When a (311) slab of C15 Pd2Sr is calculated with r2SCAN, the surface energy γ is 1.07 J m-2.
Experiment gives NiGd2BaO5 (Immm) a volume of 14.07 Å³/atom (diffraction). When NiGd2BaO5 (space group Immm) is calculated with HSE06, the volume is 14.0 Å^3/atom.
When Sc2SiTe (space group R-3m) is calculated with HSE06, the computed band gap Eg is 0.00 eV.
We ran HSE06 on In6Ca2SrO12 (space group P-6) and found that its computed band gap Eg is 3.49 eV.